Calculated properties

Within r²SCAN+DMFT at 600 K, paramagnetic, hexagonal Gd2V2O2Se3 (space group #194) (double counting: following, kelvin: 600) is found to have a DMFT gap in the paramagnetic phase of 1.8 eV, a DMFT long-time local moment along one axis in the paramagnetic state, maximum over sites of 2.94 μB and a highest DMFT-calculated instantaneous local moment along the quantization axis of 3.05 μB.

CsBH4 (space group F-43m) was studied in G₀W₀@r²SCAN, where its quasi-particle gap from single-shot GW equals 8.97 eV.

Sc3ZrTiN5 (space group I4mm) was studied in DFT (PBEsol), where its enthalpy of formation equals -2.02 eV/atom.

trigonal germanium(IV) sulfide (GeS2) (space group #164) was studied in DFT (r2SCAN), where its magnetization M equals 0.00 Bohr magnetons per atom.

Within DFT (r2SCAN), rhombohedral copper(I) hexafluoroarsenate (CuAsF6) (space group #148) is found to have an average volume per atom of 12.9 Å^3/atom.

The (331) surface plane of cubic Zn4O(SeO4)3 (space group #219) was studied in DFT (r2SCAN), where its E_surf equals 0.41 J m⁻².

Within the study of doping limits (r²SCAN, against HSE06's band edges), orthorhombic BaBi2O6 (space group #62) is found to have an n-type pinning energy below the CBM of -1.60 eV.

Within DFT (r2SCAN), NaTa3N4 (space group Pnnm) (no spin) is found to have a volumetric mass density of 12.23 g/cc, an atomisation energy per atom of 6.72 eV/atom and a total density of states (TDOS) at EF of 0.06 per eV per atom.

monoclinic TlSr2La4Hf10Se6S20 (space group #12) was studied in DFT (r2SCAN), where its magnetization M equals 0.00 Bohr magnetons per atom.

The (01-12) surface plane of rhombohedral ZrNbFe3Rh (space group #160) was studied in DFT (r2SCAN), where its E_surf equals 2.48 J m⁻².

Th3HfO8 (space group Pm-3m) was studied in r²SCAN+rVV10, where its magnetization M equals 0.00 Bohr magnetons per atom.

Within hybrid DFT (HSE06), Si2ON2 (space group Cmc21) is found to have a calculated VBM–CBM gap of 6.61 eV.

monoclinic Bi2Ge3Se6 (space group #11) was studied in r²SCAN+D4, where its calculated minimum direct band gap equals 0.73 eV.

orthorhombic TaNiPd4Au4 (space group #65) was studied in DFT (r2SCAN), where its shear elastic modulus equals 44 GPa and its Young's modulus equals 122 GPa.

Within DFT (r2SCAN), orthorhombic Ru7Nb3O20 (space group #35) is found to have a bulk modulus of 233 GPa.

cubic ZrV26 (space group #229) was studied in DFT (r2SCAN), where its average volume per atom equals 14.0 Å^3/atom.

Within the study of adsorption in HSE06 (starting from r²SCAN's structures), the (001) surface of Li2IrO3 (space group P-1) is found to have a HSE06 adsorption energy of CO of -1.10 eV.

orthorhombic magnesium orthovanadate (Mg3V2O8) (space group #64) was studied in derived from HSE06, and from the study of self-trapping (r²SCAN+rVV10, with the carrier's self-interaction removed), where its calculated bandgap minus the depth of the self-trapped hole (STH) level equals 3.31 eV.

hexagonal BaPd (space group #194) was studied in DFT (r2SCAN), where its enthalpy of formation equals -0.59 eV/atom.

heterogenite-2H (cobalt oxide hydroxide) was studied in r²SCAN+rVV10, where its average volume per atom equals 7.5 Å^3/atom. When CoO2H (P63/mmc) is measured, the volume is 7.77 Å³/atom (diffraction).

Within hybrid DFT (HSE06), Mg8Te7S (space group P-43m) is found to have a calculated VBM–CBM gap of 3.10 eV.

Within r²SCAN+rVV10, cubic Ra3BiI3 (space group #221) is found to have a volumetric mass density of 5.60 g/cc, a signed distance to the hull of all other phases (positive above) of 44 meV atom⁻¹ and an atomisation energy per atom of 3.39 eV/atom.

Within rev-vdW-DF2, hexagonal gallium monoxide (GaO) (space group #194) is found to have a magnetization M of 0.00 Bohr magnetons per atom.

PdSbTe (space group P213) was studied in DFT (r2SCAN), where its volumetric mass density equals 8.18 g/cc, its signed distance to the hull of all other phases (positive above) equals -34 meV atom⁻¹, its atomisation energy per atom equals 3.35 eV/atom and its total density of states (TDOS) at EF equals 0.44 per eV per atom.

Within r²SCAN+U, monoclinic Al3VO6 (space group #15) is found to have a volumetric mass density of 3.86 g/cc and a signed distance to the hull of all other phases (positive above) of 27 meV atom⁻¹.

Cu3As (space group P63cm) was studied in r²SCAN+rVV10, where its volumetric mass density equals 8.38 g/cc, its signed distance to the hull of all other phases (positive above) equals 63 meV atom⁻¹, its atomisation energy per atom equals 3.80 eV/atom and its total density of states (TDOS) at EF equals 0.20 per eV per atom. Measurements on Cu3As (cubic, I-43d) find a density of 8 g/cm³.

Within DFT (r2SCAN), CdZrO3 (space group Pnma) is found to have a volumetric mass density of 6.61 g/cc, a signed distance to the hull of all other phases (positive above) of 39 meV atom⁻¹ and an atomisation energy per atom of 5.77 eV/atom.

Within r²SCAN+rVV10, Ba4La(BO3)3Te (space group C2221) is found to have an enthalpy of formation of -2.98 eV/atom.

CuSiO3 (space group P-62m) was studied in r²SCAN+U+rVV10, where its volumetric mass density equals 3.65 g/cc and its signed distance to the hull of all other phases (positive above) equals 65 meV atom⁻¹.

triclinic Er6NiI10 (space group #2) was studied in r²SCAN+rVV10 (remark: 4f moments left out), where its magnetization M equals 0.00 Bohr magnetons per atom.

monoclinic SiPSe (space group #14) was studied in DFT (r2SCAN), where its r2SCAN-calculated ε_inf equals 6.95.

The (001) surface plane of orthorhombic LaYCu2O2Se2 (space group #51) (slab: large) was studied in the study of adsorption in HSE06 (starting from r²SCAN's structures), where its HSE06 adsorption energy of CO equals -0.73 eV.